We ran PBE on SnC (tin carbide) (P3m1) and found that its atomic volume is 16 Å3/atom.

When Ba4Cu2O3Se3 (Cm) is calculated with r2SCAN+D4, the conduction-band effective mass is 0.55 m₀.

As measured, FeSe (P4/nmm) has a volume of 19.65 Å³/atom (293 K, diffraction). When FeSe (iron selenide) (P4/nmm) is calculated with rev-vdW-DF2 (remark: doubtful), the atomic volume is 18 Å3/atom.

We ran PBE on CdZnS2 (P63mc) and found that its a is 4.013 Å, its c is 13.25 Å, its crystallographic density D_x is 4.349 g/cm3 and its average distance from each atom to its closest neighbor is 2.411 Å.

Experimentally, YNbO4 (C2/c) has an optical gap of 4.1 eV (absorbance spectrum). When YNbO4 (yttrium niobate) (P2/c) (initial symmetry P2/c) is calculated with HSE06@PBE, the theoretical energy gap is 5.4 eV.

When Ga5AlN6 (P31m) (under uniaxial strain of -2% in the [11-20] direction) is calculated with GFN1-xTB (tight binding), the energy difference ΔE with respect to the unstrained lattice is 2.349 meV atom⁻¹ and the applied uniaxial stress (σ > 0 for tension) is -2.925 GPa.

We ran LDA on SnSiO4 (P-421m) and found that its atomic volume is 10 Å3/atom.

We ran PBEsol on CaZrPd2Pb (Cmmm) and found that its d_max from Pb to its first coordination shell is 3.529 Å.

When InBAs2 (P3m1) (on the lattice of InBP2) is calculated with revPBE, the near-Fermi-level density of states (DOS, window half-width ≈ 0.2 eV) is 0.183 states/eV per atom and the mean magnitude of the group velocity on the Fermi surface is 4.248 10⁵ m/s.

When BiTaSe4 (P-6m2) is calculated with PBE+D3(BJ), the atomic volume is 24 Å3/atom.

We ran PBEsol on HfTiSi4 (Amm2) (under uniaxial strain of +2% in the [001] direction) and found that its a is 3.588 Å, its b is 3.566 Å, its c is 14.16 Å, its crystallographic density D_x is 6.210 g/cm3, its average distance from each atom to its closest neighbor is 2.517 Å and its distance from titanium to the closest atom in its first coordination shell is 2.590 Å.

When Ti0.5Al0.5N (alloy) is measured, the Young's modulus is 450 GPa (film, approximate, sputtered coating, residual stress -1.5 GPa). When TiAlN2 (R3m) is calculated with PET-MAD-S 1.6 (machine-learned potential), the shear modulus (VRH average) is 103.0 GPa, the Young's modulus (Voigt–Reuss–Hill average) is 262.6 GPa, the C11 is 353.9 GPa, the C12 is 118.0 GPa, the C13 is 112.4 GPa and the C33 is 361.9 GPa.